Formula & Space group & System & Functional & Result & experiment \\
\hline
Li4Ca3P4 & Immm & - & r²SCAN & volume per atom 17.8 Å^3/atom & - \\
YZr2Sn & Fm-3m & (210) surface & r²SCAN & WF 3.06 eV & - \\
Bi₄O₇ & P1̄ & - & r2SCAN+rVV10 & lattice thermal conductivity along the a axis at 300 K from the Boltzmann transport equation with r2SCAN 1.31 W/(m K); phonon thermal conductivity along b at 300 K from r²SCAN Boltzmann transport calculations 1.07 W/(m K); κL,c(300 K) from DFT (r2SCAN) + phonon BTE 1.65 W/(m K); phonon mean free path at 50% cumulative lattice thermal conductivity at 300 K (BTE, r2SCAN) 11.9 nm; average LTC at 300 K excluding isotope scattering, from r2SCAN Boltzmann transport calculations 1.34 W/(m K); 4ph scattering rate Γ_4ph normalised by the total rate for heat-carrying modes at 300 K (BTE with r2SCAN force constants) 19.3 % & - \\
Ga₄SSe₃ & P6₃mc & - & G0W0 with spin-orbit coupling & calculated energy gap 2.36 eV & - \\
Cu₂PbSe₂Te & Cmc2₁ & - & HSE06 & calculated energy gap 0.00 eV & - \\
GaNO₂Zn₂ & Cmc2₁ & - & r²SCAN & E_f -1.31 eV atom⁻¹ & - \\
AuIrTh₂ & Fm3̄m & - & r²SCAN & E_f -0.65 eV atom⁻¹ & - \\
HfTaTc2 & Fm-3m & - & r²SCAN & spectral width of the hyperbolic region 0.00 eV; CIELAB chroma 6; lightness in CIE L*a*b* colour space 77; a* value -3; b* component in CIE L*a*b* color space -6; lowest plasma energy Ep over electric-field directions 6.55 eV & - \\
Ca₂Hf₇O₁₆ & R3̄ & - & HSE06 with spin-orbit coupling & difference between the direct and fundamental band gaps (HSE06+SOC) 0.03 eV; Eg(HSE06) − Eg(HSE06+SOC) 0.00 eV & - \\
BaCuO2 & Cmcm & (001) surface & r²SCAN & specific surface energy 0.76 J m⁻² & - \\
Ge₂InSbTe₅ & P3m1 & - & r2SCAN+rVV10 & D_calc 6.33 g/cm3; decomposition energy ΔEd (compound minus competing phases) 48 meV/atom; E_coh per atom 3.04 eV atom⁻¹; electronic density of states at the Fermi level N(EF) 0.33 per eV per atom & Ge2InSbTe5 (trigonal, P-3m1): density = 6.4356 g/cm³ (X-ray density from lattice parameters) \\
Cd₂HgMgS₄ & I4̄2m & - & r2SCAN+rVV10 & compression modulus 62 GPa & - \\
AlC₂Cr₃ MAX phase & P6₃/mmc & - & GGA-PBEsol & site magnetic moment (max.) 0.55 Bohr magnetons; net magnetization 0.24 T; absolute DOS spin polarization at EF 9 %; energy by which FM order is favored over the best competing order 10 meV per magnetic atom & - \\
GeO₁₆Si₇ & Immm & - & AMSET without the carriers' screening of phonons (r2SCAN's bands fitted to HSE06's, with spin-orbit coupling) & μe (AMSET, 900 K) 9 cm²/Vs; AMSET-calculated power factor (PF) at 900 K, maximised over electron concentration 1.8 μW/(cm K²); Seebeck coefficient calculated with AMSET at 900 K and an electron concentration of 10¹⁹ cm⁻³ -307 μV/K; zT_max (n-type, 900 K, assumed κ_lat) 0.15; electron drift mobility along the second-best axis at T = 900 K from AMSET 10 cm²/Vs; 1/τ_POP (electrons, pure crystal, 900 K) 313.9 per ps & - \\
AlBa₂Te₅Y & Cmc2₁ & (131) slab & r²SCAN & specific surface energy 0.47 J m⁻² & - \\
Ta2VO6 & P42/mnm & - & r2SCAN+U with independent particles and r2SCAN+U's gap, at long wavelengths & Δn(ω→0) in the IPA 0.184; long-wavelength refractive index (IPA) 2.61 & - \\
Ca₂Fe₂GaLaO₈ & Pm & - & r²SCAN & phonon mean free path at 50% cumulative lattice thermal conductivity at 300 K (BTE, r2SCAN) 35.8 nm; 4ph scattering rate Γ_4ph normalised by the total rate for heat-carrying modes at 300 K (BTE with r2SCAN force constants) 6.2 % & - \\
Cd₂OTi₄ & C2/m & - & r²SCAN & spectral width of the hyperbolic region 0.00 eV; CIELAB chroma 2; lightness in CIE L*a*b* colour space 77.3; a* value 1; b* component in CIE L*a*b* color space 2; lowest plasma energy Ep over electric-field directions 1.60 eV & - \\
Sr2Ge3O8 & P21/c & - & r2SCAN0 & volume per atom 15.1 Å^3/atom & - \\
CdMg₂S₄Zn & Pmn2₁ & - & r2SCAN+rVV10 & volume per atom 22.3 Å^3/atom & - \\
Ag₄In₈K & I4/mmm & - & r²SCAN & calculated energy gap 0.00 eV & - \\
O₄SrTm₂ & Pnma & - & harmonic phonons in HSE06 (as a correction to r2SCAN's) & average vibrational frequency calculated with the HSE06 hybrid functional 283 cm-1; ZPE (HSE06) 52.6 meV/atom; wavenumber of the softest cell-doubling phonon with the HSE06 hybrid functional (negative when imaginary) 39 cm-1; maximum phonon frequency (HSE06) 631 cm-1; 1D u_rms (O, 0 K, HSE06) 0.0558 Å; average force constant of oxygen (HSE06) 154 N/m & - \\
AsIn₄P₃ & I4̄2m & - & r2SCAN+rVV10 & volume per atom 26.1 Å^3/atom & - \\
BaC₄O₄ & I4/mcm & - & r2SCAN+rVV10 & E_f -1.29 eV atom⁻¹ & - \\
Ba3V2O8 & R-3m & - & perturbation theory (r2SCAN) & high-frequency dielectric constant used as input to AMSET 3.7 & - \\
Mg₄S₅Zn & R3m & temperature: 300 & HSE06 & phonon thermal conductivity along c at 300 K from Boltzmann transport calculations with the HSE06 hybrid functional 10.37 W/(m K) & - \\
Hf₃N₄ & Cmcm & - & a learned potential, on a structure that the potential relaxed and DFT didn't & volume after relaxation with a machine-learning interatomic potential instead of DFT 11.84 Å^3/atom; formation energy from a machine-learning potential on its own relaxed structure without DFT relaxation -1.777 eV atom⁻¹; MLIP energy above competing phases (MLIP-relaxed structure, no DFT relaxation) 11 meV/atom & Hf3N4 (I-43d): volume = 10.75 Å³/atom (diffraction) \\
RhPdSn & Pnma & - & r²SCAN & spectral width of the hyperbolic region 0.00 eV; CIELAB chroma 7; lightness in CIE L*a*b* colour space 78; a* value -2; b* component in CIE L*a*b* color space 6; lowest plasma energy Ep over electric-field directions 3.73 eV & - \\
CaIn₇ & Fm3̄m & - & isotropic Eliashberg theory in PBEsol & Tc (isotropic Migdal–Eliashberg) 3.2 K & - \\
Ruddlesden-Popper MoO₄Sr₂ & - & - & Meep, on r2SCAN & contrast for dense lines and spaces on the mask 99.9 %; best focus (BF) difference between two pitches on the photomask 16.1 nm & - \\
PbSb2O6-type CaO₆Sb₂ & - & - & Boltzmann equation in r2SCAN & off-diagonal fraction κOD/κL at 300 K (BTE, r2SCAN) 1.65 %; ratio of the largest to the smallest principal lattice thermal conductivity at 300 K calculated with r2SCAN 2.72; minimum over directions of the r2SCAN lattice thermal conductivity (LTC) at 300 K 6.12 W/(m K); average frequency-normalised phonon broadening at 300 K at the r2SCAN level 0.9 %; isotropic average of the lattice thermal conductivity tensor at 300 K (Boltzmann transport, r2SCAN meta-GGA) 13.15 W/(m K) & - \\
MnO₆SrTe & P312 & - & r2SCAN, with HSE06's ε∞ & total (electronic + ionic) dielectric constant 10.3 & - \\